Compound & Space group & System & Method & Remark & Result & measured \\
\hline
LaTiO3 & P3m1 & - & DFT-PBE & - & density of states at the Fermi energy 0.460 states/eV per atom; spin polarization ratio near the Fermi energy 99.87 %; highest spin moment of any atom 0.751 Bohr magnetons & LaTiO3 (orthorhombic, Pnma): ordered moment 0.46 μB (for Ti) \\
NbTa & R$\bar{3}$m & - & DFT-PBEsol & doubtful: it includes the strain energy of another functional's geometry & E$_{f}$ 0.31 eV atom⁻¹ & - \\
Ba$_{2}$O$_{6}$SnTi & P4/mmm & -2.4% biaxial strain in (100), no Poisson relaxation & DFT-PBEsol & - & calculated smallest direct gap 2.074 eV & - \\
NbS$_{2}$Se$_{2}$W & P3m1 & - & GFN1-xTB (tight binding) & - & minimum optical phonon frequency ω$_{min}$ at the Γ point (imaginary modes negative) 14.59 1/cm & - \\
fluorite-type F$_{2}$Mg & Fm$\bar{3}$m & at 4 GPa & PBE+D4 & - & volume per atom 10.1 Å^3/atom & F2Mg (P42/mnm) at ambient pressure: volume 10.88 Å³/atom (diffraction) \\
1T-Se$_{2}$Sn & P$\bar{3}$m1 & +1.8% shear, axes [1$\bar{1}$00] and [0001] & DFT (LDA) & without LO-TO splitting & ω$_{max}$(Γ) 243 1/cm & - \\
BaS$_{2}$Sn & R$\bar{3}$m & - & DFT-PBEsol & without LO-TO splitting & ω$_{max}$(Γ) 231 1/cm & - \\
Mo$_{4}$Se$_{3}$Te$_{5}$ & Pm & -3% biaxial strain in (001), no Poisson relaxation & DFT (LDA) & doubtful & electron effective mass m* 0.43 m_0 & - \\
GaInO$_{6}$Y$_{2}$ & P$\bar{6}$m2 & ε_[1$\bar{1}$00] = -1%, uniaxial & HSE06@PBE & - & calculated smallest direct gap 4.199 eV & - \\
Al$_{5}$Au$_{4}$Sn$_{3}$ & P$\bar{4}$2m & keeping the Au$_{4}$Al$_{5}$Ga$_{3}$ lattice & DFT-PBE & - & average nearest-neighbor distance ⟨d$_{NN}$⟩ 2.592 Å; average first-shell bond length around the Sn site 2.865 Å & - \\
FeMn$_{2}$O$_{6}$V & P$\bar{1}$ & - & PBE+U & - & highest spin moment of any atom 4.580 Bohr magnetons & - \\
Al$_{2}$GaInO$_{6}$ & Cm & - & MACE-MPA-0 (machine-learned potential) & without LO-TO splitting & ω$_{max}$(Γ) 788 1/cm & - \\
zinc-blende CuCl & F-43m & started as zinc blende & PET-MAD-S 1.6 (machine-learned potential) & - & E − E$_{WZ}$ 2.86 meV/atom & - \\
Al$_{2}$O$_{6}$SrTi & R32 & - & SevenNet-l3i5 (machine-learned potential) & - & minimum optical phonon frequency ω$_{min}$ at the Γ point (imaginary modes negative) -316.5 1/cm & - \\
cubic Br$_{3}$CsPb & - & - & DFT-HSE06 & - & calculated E$_{g}$ 2.49 eV & - \\
SiGe & P63/mmc & - & DFT-r2SCAN & doubtful & electronic density of states near the Fermi level (within about 0.2 eV) 0.320 states/eV per atom & - \\
MgTe$_{8}$Zn$_{7}$ & Pm & ε_[100] = +2.4%, uniaxial & DFT-PBEsol & - & electron effective mass m* 0.10 m_0 & - \\
FeLiO$_{4}$Sn & I$\bar{4}$m2 & - & DFT-PBE & - & volume per atom 11.6 Å^3/atom & - \\
Li$_{2}$O$_{6}$PbW & P4/m & keeping the Li$_{2}$TiWO$_{6}$ lattice & DFT-HSE06 & - & calculated E$_{g}$ 2.20 eV & - \\
AgLiSb$_{2}$Sn & P$\bar{4}$m2 & - & PET-OMat-S (machine-learned potential) & without LO-TO splitting & ω$_{max}$(Γ) 226 1/cm & - \\
Zn2SnGeO6 & R3 & +1.6% biaxial strain in the (10-10) plane, other dimensions held & SevenNet-0 (machine-learned potential) & - & E(ε) − E(0) 6.742 meV/atom; average in-plane stress (tensile positive) 5.983 GPa & - \\
GeO$_{8}$Sn$_{3}$ & Immm & - & DFT-HSE06 & - & calculated E$_{g}$ 2.82 eV & - \\
O$_{4}$SiSn & P2 & ε_[010] = -1.5%, uniaxial & DFT-PBEsol & - & electron effective mass m* 0.46 m_0 & - \\
Ba$_{2}$CrMnO$_{6}$ & P$\bar{3}$m1 & +2% biaxial strain in (0001), no Poisson relaxation & DFT-PBE & - & magnetic moment per atom 0.37 μ_B/atom & - \\